{"formula": "Ta3VSe10", "sg": "No. 38", "xc": "DFT-PBEsol", "V/N [Å³ per atom]": 31}
{"formula": "ilmenite-type ZnGeO3", "sg": "No. 148", "case": "[1-100] axis strained uniaxially by -1%", "xc": "PET-OMat-S (machine-learned potential)", "V/N [Å³ per atom]": 10}
{"formula": "SnGe2SiO8", "sg": "No. 2", "xc": "HSE06@PBE", "calculated lowest direct bandgap [eV]": 3.693}
{"formula": "Hf2Nb3C2N3", "sg": "No. 12", "xc": "DFT-PBEsol", "minimum first-shell distance around Hf [angstrom]": 2.181, "largest Hf–ligand distance in the first coordination shell [angstrom]": 2.268}
{"formula": "MgZnO2", "sg": "No. 115", "case": "sheared by +4.5% between the [100] and [001] axes", "experiment": "Mg0.5Zn0.5O (alloy): band gap 4.5 eV (film)", "xc": "HSE06@PBE", "calculated band gap E_g [eV]": 3.5}
{"formula": "Ga4Al2P3Sb3", "sg": "No. 6", "case": "constrained to the Ga4Al2P3As3 lattice", "xc": "DFT-PBEsol", "average nearest-neighbour interatomic distance [angstrom]": 2.338, "mean bond length between the Sb site and its 4 nearest neighbours [angstrom]": 2.504}
{"formula": "GaBN2", "sg": "No. 160", "xc": "DFT-PBEsol", "static dielectric constant ε_0": 11}
{"formula": "Nb2AsP3", "sg": "Cm", "case": "-1.5% uniaxial strain along [001]", "xc": "DFT-PBEsol", "E_strain [meV per atom]": 2.910, "axial stress under uniaxial loading (tensile positive) [GPa]": -3.716}
{"formula": "Ga4Te3Se", "sg": "No. 156", "xc": "PBE+D3(BJ)", "ΔH_f [eV per atom]": -0.4}
{"formula": "Sn3MgO4", "case": "two-dimensional crystal, under an in-plane biaxial strain of +0.75%", "xc": "DFT-PBEsol", "remark": "doubtful", "ionisation energy [eV]": 4.7}
{"formula": "NaLaHf2O6", "sg": "P4/mmm", "xc": "DFT-PBEsol", "V/N [Å³ per atom]": 14}
{"formula": "TiPt2SeTe5", "sg": "No. 156", "xc": "PBE+D3(BJ)", "theoretical density [g/cc]": 8.775, "average nearest-neighbour interatomic distance [angstrom]": 2.679, "a-axis lattice constant [angstrom]": 3.948, "unit-cell edge length c [angstrom]": 16.19, "mean bond length between the Ti site and its 6 nearest neighbours [angstrom]": 2.724}
{"formula": "Fe2PtNi", "sg": "No. 47", "xc": "DFT-PBEsol", "theoretical density [g/cc]": 12.40, "average nearest-neighbour interatomic distance [angstrom]": 2.489, "a-axis lattice constant [angstrom]": 2.613, "cell parameter along the b axis [angstrom]": 3.628, "unit-cell edge length c [angstrom]": 5.163, "mean bond length between the Ni site and its 12 nearest neighbours [angstrom]": 2.560}
{"formula": "cubic CsPbBr3", "experiment": "C44 2.45 GPa (at 420 K, by inelastic neutron scattering, on a single crystal)", "xc": "r2SCAN+D3(BJ)", "elastic tensor component C44 [GPa]": 4.86, "Poisson's ratio (Hill)": 0.310, "v_L (polycrystal) [km/s]": 2.732, "S-wave velocity of the polycrystalline material [km/s]": 1.433, "Debye temperature from elastic constants [K]": 138.4}
{"formula": "WMoS2Se2", "sg": "No. 156", "case": "(0001) in-plane biaxial strain of +2.4%, no out-of-plane cell relaxation", "xc": "GFN1-xTB (tight binding)", "softest optical mode frequency at q = 0 (negative if unstable) [1/cm]": 18.72}
{"formula": "AlB2N3", "sg": "P3m1", "xc": "DFT (LDA)", "remark": "doubtful: the average over energy may be far from the value at the Fermi level itself, and can even change the other way", "density of electronic states g(E) within roughly 0.4 eV on either side of the Fermi level [states/eV per atom]": 0.190}
{"formula": "SiC", "sg": "No. 156", "experiment": "SiC (24-layer polytype, R3m): volume 10.37 Å³/atom (diffraction)", "xc": "DFT-PBEsol", "V/N [Å³ per atom]": 11}
{"formula": "KCu2BN2", "sg": "No. 139", "xc": "DFT (LDA)", "remark": "without LO-TO splitting", "highest phonon wavenumber at q = 0 (without LO–TO splitting) [1/cm]": 1645}
{"formula": "GeSi3C3Sn", "sg": "No. 156", "case": "+1.2% (11-20) biaxial strain", "xc": "DFT (LDA)", "density of electronic states g(E) within roughly 0.2 eV on either side of the Fermi level [states/eV per atom]": 0.140, "E_strain [meV per atom]": 4.127, "⟨σ_∥⟩ (tension positive) [GPa]": 4.042}
{"formula": "hexagonal CsMgCl3", "case": "[0001] axis strained uniaxially by +0.75%", "xc": "DFT-PBE", "average strain perpendicular to the loading direction [%]": -0.086}
{"formula": "ZnO", "sg": "P42/mnm", "experiment": "ZnO (P63mc): bulk modulus 141.4 GPa", "xc": "DFT (LDA)", "bulk elastic modulus [GPa]": 149}
{"formula": "CdMgCl4", "sg": "No. 82", "xc": "DFT-PBEsol", "remark": "doubtful", "hole conductivity effective mass (directional harmonic mean) [m_0]": 1.547}
{"formula": "Mg2STe", "sg": "P3m1", "case": "+1% biaxial strain in the (11-20) plane", "xc": "DFT-PBE", "V/N [Å³ per atom]": 29}
{"formula": "KLaTi2O6", "sg": "No. 25", "xc": "SevenNet-0 (machine-learned potential)", "VRH shear modulus G [GPa]": 68.39, "modulus of elasticity (Hill average) [GPa]": 170.6, "Poisson's ratio (Hill)": 0.247, "v_L (polycrystal) [km/s]": 6.402, "S-wave velocity of the polycrystalline material [km/s]": 3.712, "Debye temperature from elastic constants [K]": 530.3}